First-principles data

Calculations on WC-type NbN with SOGGA yield a volume of 11 Å³ per atom. Experiment gives it a volume of 10.44 Å³/atom (diffraction). Calculations on FeB-type TiSi with HSE06 yield a volume of 15 Å³ per atom. With MACE-MPA-0 (machine-learned potential), we obtain for Co2Al2Ge (P-3m1, No. 164) an elastic constant C44 of 90.51 GPa, a Poisson's ratio (Hill average) of 0.282, a longitudinal speed of sound in a polycrystal of 6.807 km/s, a transverse speed of sound in a polycrystal of 3.751 km/s and an elastic Debye temperature of 522.8 K. Calculations on VCo3Te4 (P-43m) with HSE12s yield a theoretical band gap of 0.0 eV. With PBEsol, we obtain for Ba3P2O2Se6 (P-3m1, No. 164) (+1.5% biaxial strain in the (0001) plane, other dimensions held) a lowest optical phonon at the zone centre (negative if imaginary) of -39.60 cm⁻¹. With r2SCAN, we obtain for CdAg2I4 (I-42m, No. 121) (remark: without LO-TO splitting) a highest zone-center phonon of 141 cm⁻¹. Calculations on Y2WN4 (Fddd, No. 70) with evGW@r2SCAN yield a theoretical smallest direct gap of 2.260 eV. Calculations on Ba2ScAsS6 (Fm-3m) with SCAN yield a density of states within about 0.4 eV of the Fermi level of 0.569 states/eV per atom. Calculations on Be2GeTiP4 (I-4, No. 82) with r2SCAN yield a volume of 18 Å³ per atom. With r2SCAN, we obtain for YPt3P (P4mm, No. 99) (-3% biaxial strain in the (001) plane) a density of states within about 0.2 eV of the Fermi level of 0.355 states/eV per atom, an energy relative to the unstrained cell of 31.57 meV/atom and a mean in-plane stress, positive in tension of -10.42 GPa. With PBEsol, we obtain for ZnInAsSe (R3m, No. 160) a lowest optical phonon at the zone centre (negative if imaginary) of 44.79 cm⁻¹, a mean lattice thermal conductivity at 300 K of 9.702 W/(m K), a lattice thermal conductivity across the c axis at 300 K of 9.233 W/(m K), a lattice thermal conductivity along the c axis at 300 K of 10.64 W/(m K) and a mean lattice thermal conductivity at 300 K with a single isotope of each element of 9.838 W/(m K). Calculations on MgPb2SnS4 (P2/m, No. 10) with r2SCAN+rVV10 yield a formation energy of -0.9 eV per atom. With PET-OMat-S (machine-learned potential), we obtain for RbK2ScCl6 (R-3, No. 148) a bulk modulus of 15 GPa. Calculations on MgPd5 (Cmmm, No. 65) (at 4.5 GPa) with r2SCAN (remark: without LO-TO splitting) yield a highest zone-center phonon of 274 cm⁻¹. Calculations on Cs2NaAsBr2Cl4 (I4/mmm, No. 139) with LDA yield a transverse speed of sound in a polycrystal of 1.875 km/s and an elastic Debye temperature of 204.4 K. With r2SCAN, we obtain for SrCaS2 (R-3m, No. 166) (+2% biaxial strain in the (10-10) plane) an energy relative to the unstrained cell of 6.666 meV/atom and a mean in-plane stress, positive in tension of 2.141 GPa.